Computed values

orthorhombic silicon disulfide, +3% uniaxial strain along [100], other dimensions held / LDA (remark: doubtful: it relaxed to a cell whose proportions differ from the given one's by over 8%) / lowest optical phonon frequency at Γ (imaginary shown as negative) 69.40 cm^-1
SrTiSi2O7 [#63] / HSE06 / cell volume per atom 12.5 Å³ per atom
CuIn2 [#129], on the lattice of AuIn2 / LDA / density of states within about 0.2 eV of the Fermi energy 0.432 states/eV per atom
TiGeO4 [#18] / HSE06 / theoretical band-gap energy 3.80 eV
Au3Ag [#187] / PBEsol / in-plane ρλ product 7.864 10⁻¹⁶ Ω m² / (ρλ)_c 11.11 10⁻¹⁶ Ω m²
Ca3Cu2 [#164] / r2SCAN / (ρλ)_c 12.69 10⁻¹⁶ Ω m²
zinc tungstate [#13], -1.2% uniaxial strain along [001] / LDA / cell volume per atom 10.6 Å³ per atom; vs measured: unstrained ZnWO4 (P2/c): volume = 11.03 Å³/atom (diffraction)
InBiS2 [#13], on the lattice of AlBiS2 / r2SCAN / mean nearest-neighbour distance 2.536 angstrom / mean distance between the indium site and the 6 closest atoms 2.510 angstrom
Al3Au2Zn [#123] / PBEsol / lowest optical phonon frequency at Γ (imaginary shown as negative) 39.17 cm^-1
CaPtGeSi2 [#42] / MACE-MPA-0 (machine-learned potential) / cell volume per atom 18.7 Å³ per atom
Li4AgAu3Se4 [#12] / r2SCAN (remark: doubtful: it relaxed to a cell whose proportions differ from the given one's by over 8%) / shear sound speed (polycrystalline) 1.067 km s⁻¹ / Debye characteristic temperature from elastic data 128.5 K
Ba2ScTaO6 [#123] / r2SCAN / theoretical direct band gap 3.435 eV; vs measured: Ba2ScTaO6 (Fm-3m): band gap = 4.66 eV (powder, diffuse reflectance)
SnGe4C [#119], +1.5% biaxial strain in the (001) plane, other dimensions held / PBEsol / strain energy 4.371 meV per atom / mean in-plane stress (negative in compression) 2.384 GPa
KCdSb [P4/nmm] / PBEsol (remark: without LO-TO splitting) / highest Γ-point phonon frequency 147 cm^-1
Y3FeZn2 [#123] / r2SCAN / formation energy from the elements -0.19 eV/atom
Ti4Pt4PbSi3 [#121] / HSE06 / theoretical direct band gap 1.474 eV
CuGeAsTe [#160] / PET-MAD-S 1.6 (machine-learned potential) (remark: metallic, and in good metals electrons carry most of the heat; the lattice part leaves out scattering by electrons, so may be too high) / electronic thermal conductivity at 300 K from the Wiedemann–Franz law (r2SCAN) 15.00 W/(m·K) / lowest optical phonon frequency at Γ (imaginary shown as negative) 51.96 cm^-1 / average lattice thermal conductivity at 300 K 12.35 W/(m·K) / phonon thermal conductivity κ_ph in the plane normal to c at 300 K 12.90 W/(m·K) / κ_L,c(300 K) 11.24 W/(m·K) / average κ_L at 300 K (isotopically pure) 12.79 W/(m·K)
ZrFe5 [#216], at 5 GPa / HISS / lowest optical phonon frequency at Γ (imaginary shown as negative) 146.6 cm^-1
Co6ZnGaSn4 [#191] / HSE06 / density of states within about 0.4 eV of the Fermi energy 0.276 states/eV per atom / spin polarisation near the Fermi level -12.23 % / largest local magnetic moment (spin contribution) 1.717 μ_B
CuAl2-type Ta2Ni, +2% biaxial strain in the (100) plane / r2SCAN+SOC / cell volume per atom 15.8 Å³ per atom; vs measured: unstrained Ta2Ni (I4/mcm): volume = 15.69 Å³/atom (diffraction)
VFeCoGa [#216], -1.6% biaxial strain in the (001) plane / LDA / density of states within about 0.2 eV of the Fermi energy 1.094 states/eV per atom / average Fermi velocity 1.417 10⁵ m/s / spin polarisation near the Fermi level 38.82 % / largest local magnetic moment (spin contribution) 0.410 μ_B
CuInSiS4 [#82] / r2SCAN+D4 / cell volume per atom 21.4 Å³ per atom
Na2CuBi [Cmcm] / SevenNet-0 (machine-learned potential) / formation energy from the elements -0.21 eV/atom
rutile iridium oxide, -2% uniaxial strain along [110] / PBEsol / electron-phonon coupling constant λ 0.153 / electron mean free path (EMFP) at 300 K 17.08 nm